Simulation summary

With DFT (LDA), we obtain for the neutral point defect Sc_In in rhombohedral ScInN2 in R-3m, #166 (supercell size: 32 atoms) a calculated maximum bandgap in the neighbourhood of the Fermi energy of 0.940 eV and a calculated highest occupied to lowest unoccupied eigenvalue gap of 0.940 eV.

In the lab, PdSn4 (Ccce) shows a volume of 23.55 Å³/atom (diffraction). With DFT-r2SCAN, we obtain for orthorhombic PdSn4 in Ccce, #68 an atomic volume of 24.2 Å³ per atom.

With PBE+D3, we obtain for cubic K4I3Cl in Im-3m, #229 a hole effective mass mh* harmonically averaged over directions of 0.755 m₀.

Calculations on the (100) surface of Rh2CoNi2Al5 in C2/m (17.6 Å film) with DFT-PBEsol yield a surface formation energy of 2.03 J/m2.

With HSE06@PBE, we obtain for the (010) face of monoclinic GeSi2N4 in P21/m, #11 (slab thickness = 4.4 Å) an E_vac − E_CBM of 4.86 eV.

Calculations on the (110) face of tetragonal Fe4Co in I4/m, #87 (slab thickness = 13.3 Å) with DFT-PBEsol yield a near-Fermi-level density of states (DOS, window half-width ≈ 0.2 eV) of 0.806 states/eV per atom, an electron spin polarization in an energy window around EF of -23.57 % and a maximum spin magnetic moment on a single atom of 2.929 μB.

Calculations on the point defect Cl_Se (site 1 of 3) in trigonal HfSnSe3Te in P3m1, #156 (Cl doping level: 3.7%) with PBE+D3(BJ) yield a near-Fermi-level density of states (DOS, window half-width ≈ 0.4 eV) of 0.190 states/eV per atom.

With DFT-PBEsol, we obtain for a film with its surfaces parallel to the (100) planes of NbAl3 (~8 Å thick, outermost Al replaced by Ga) a work function of 4.43 eV.

With DFT-r2SCAN, we obtain for the neutral point defect Zr_Nb in monoclinic Zr2NbMoC4 in C2/m, #12 (32-atom host supercell, chemical potentials taken from the elemental phases) (remark: doubtful: it includes the strain energy of another functional's geometry) a formation energy E_f of -0.47 eV.

Calculations on the (100) face of rutile WO2 in P42/mnm, #136 (slab thickness = 12.5 Å) with PET-OMAD-S (machine-learned potential) yield a surface formation energy of 1.64 J/m2.

With PBE+D3(BJ), we obtain for a 2D sheet of monoclinic WMoTe4 in Cm, #8 (1 layer thick) an E_vac − E_CBM of 3.59 eV.

Measurements on Bi2Te3 (rhombohedral tetradymite, R-3m) find a band gap of 0.14 eV (film, 10 layers, 300 K, ARPES). Calculations on a 2D sheet of rhombohedral Bi2Te3 in R-3m, #166 (2 layers thick) with DFT-PBEsol yield a calculated E_gap of 0.53 eV.

Calculations on a sheet of Bi3SbS3Te3 in Pm (2 layers) with HSE06@PBE yield a calculated direct band gap of 0.825 eV.

Calculations on a neutral Ge vacancy (next to 1 C) in Ge3C in P63mc (32-atom cell, Ge-rich) with DFT-PBEsol yield a formation energy E_f of 0.12 eV.

With DFT-PBEsol, we obtain for the (11-20) surface of CdZnTe2 in P3m1 (6.6 Å film) an E_vac − E_VBM of 5.47 eV.

Experimentally, bulk AlP (F-43m) has a band gap of 2.45 eV (300 K). With PBE+D3(BJ), we obtain for the (10-10) face of wurtzite AlP in P63mc, #186 (slab thickness = 6.7 Å) a calculated E_gap of 1.81 eV.